First-principles data

PET-OMAD-S (machine-learned potential) run on Zr3TiN4 (space group Imma) finished: formation energy = -1.93 eV per atom
PBE run on VMo2Si6 (space group Fmmm), +3% biaxial strain in the (100) plane finished: longest V–neighbour distance in the first coordination sphere = 2.714 Å, out-of-plane strain ε⊥ for the (100) orientation = -0.964 %
rev-vdW-DF2 run on WMoSTe3 (space group P-3m1) finished: cell parameter a = 3.441 Å, c = 27.36 Å, mass per unit volume = 8.223 g/cm^3, average nearest-neighbor distance ⟨dNN⟩ = 2.636 Å
SevenNet-0 (machine-learned potential) run on ScAlO3 (space group R3c), +1.5% biaxial strain in the (0001) plane (remark: without LO-TO splitting) finished: highest phonon wavenumber at q = 0 (without LO–TO splitting) = 675 cm^-1
PBEsol run on strontium lanthanum gallate (SrLaGaO4) (space group I4mm, no. 107) finished: conduction-band effective mass = 0.64 m₀
PBEsol run on K4P3 (space group Cmcm, no. 63), lattice parameters set to K4As3 values finished: electronic density of states near the Fermi level (within about 0.4 eV) = 0.262 states/eV per atom
r2SCAN run on barium ferroniobate (Ba2FeNbO6) (space group P4/mmm, no. 123), starting from the Amm2 structure finished: net magnetic moment μ = 0.48 μB/atom
r2SCAN run on ordered Ni2Ge0.75Si0.25 (space group Pmm2, no. 25), uniaxial [010] strain of +0.75% finished: average volume per atom = 11.4 Å^3/atom
PBE run on B2 ruthenium monoaluminide finished: single-crystal elastic constant C44 = 124.1 GPa, polycrystalline Poisson's ratio ν (Hill average) = 0.274, longitudinal sound speed in the polycrystalline material = 6.642 km/s, vt (polycrystal) = 3.703 km/s, elastic-constant Debye temperature TD = 514.0 K; vs observed: Poisson's ratio 0.28 (polycrystal, experimental column of Table 8)
PBE run on w-BN (space group P63mc) finished: elastic-constant Debye temperature TD = 1897 K; vs observed: Debye temperature 1400 K (wurtzite, 300 K)
HSE06@PBE run on GeSb2SeTe3, two-dimensional structure (remark: doubtful) finished: valence band maximum below the vacuum level = 4.74 eV
PBEsol run on In2AlSb3 (space group Imm2, no. 44) finished: average volume per atom = 32.7 Å^3/atom
PBE run on CaHgGeSe3 (space group P-6) finished: cell parameter a = 7.135 Å, c = 4.439 Å, mass per unit volume = 4.670 g/cm^3, average nearest-neighbor distance ⟨dNN⟩ = 2.646 Å
PET-MAD-S 1.6 (machine-learned potential) run on WMo2N3 (space group C2/m), C2/m order with 50% unlike pairs finished: average volume per atom = 10.0 Å^3/atom
PBEsol run on ordered Mg0.5Zn0.5GeO3 (space group R3, no. 146), -1% biaxial strain parallel to (0001) finished: average volume per atom = 9.7 Å^3/atom
PBE run on L21 VFe2Al finished: computed energy gap = 0.00 eV